DFT results

When monoclinic Ti3PtSi4 (Pm, monoclinic) is calculated with r²SCAN, the average volume per atom is 14.7 Å^3/atom.

We ran PBEsol on Hf4Zr2CS5 (Cm) and found that its average volume per atom is 16.2 Å^3/atom.

When C (R-3m) is measured, the volume is 8.74 Å³/atom (diffraction). When 3R graphite (C) is calculated with GFN1-xTB (tight binding), the average volume per atom is 8.6 Å^3/atom.

When TiVO4 (Cmmm) is calculated with PET-OMat-S (machine-learned potential), the average volume per atom is 10.5 Å^3/atom.

We ran r²SCAN on tetragonal ordered InP0.5Sb0.5 (P-4m2, tetragonal) and found that its average volume per atom is 30.2 Å^3/atom.

When tetragonal Sr3GaVO7 (I4mm, tetragonal) is calculated with PBE+U, the average volume per atom is 13.2 Å^3/atom.

In experiments on unstrained BP (F-43m), the volume is 11.68 Å³/atom (diffraction). We ran GFN1-xTB (tight binding) on cubic BP (-0.5% uniaxial strain along [111]) and found that its average volume per atom is 11.9 Å^3/atom.

As measured, unstrained Fe3C (Pnma) has a volume of 9.68 Å³/atom (220 K, diffraction). When orthorhombic Fe3C (Pnma, orthorhombic) (-2.4% biaxial strain in the (001) plane) is calculated with PET-OMat-S (machine-learned potential), the average volume per atom is 9.1 Å^3/atom.

When rhombohedral CdBe4S5 (R3m, rhombohedral) is calculated with PBEsol, the average volume per atom is 16.0 Å^3/atom.

We ran PBEsol on Sr2TiFeO6 (Fm-3m) (+1.5% uniaxial strain along [110]) (remark: doubtful) and found that its average volume per atom is 11.1 Å^3/atom.

When cubic Li5SbO (F-43m, cubic) is calculated with PBEsol, the average volume per atom is 16.3 Å^3/atom.

We ran PET-MAD-S 1.6 (machine-learned potential) on monoclinic ordered Zr0.25Ti0.75Si (P2_1/m, monoclinic) and found that its average volume per atom is 15.6 Å^3/atom.

In experiments on unstrained SiC (27-layer polytype, R3m), the volume is 10.34 Å³/atom (diffraction). We ran PBEsol on 27R-SiC (R3m) (-1.6% uniaxial strain along [11-20]) and found that its average volume per atom is 10.2 Å^3/atom.

When unstrained MgO (Fm-3m) is measured, the volume is 9.33 Å³/atom (diffraction). When wurtzite MgO (P6_3mc, hexagonal) (-3% biaxial strain in the (11-20) plane) is calculated with PBEsol, the average volume per atom is 11.5 Å^3/atom.

We ran PET-OMAD-S (machine-learned potential) on rhombohedral HfWTi3C5 (R3m, rhombohedral) (+1% uniaxial strain along [0001]) and found that its average volume per atom is 10.4 Å^3/atom.

We ran PBE on cubic Lu3Co3Sb4 (I-43d, cubic) and found that its average volume per atom is 20.6 Å^3/atom.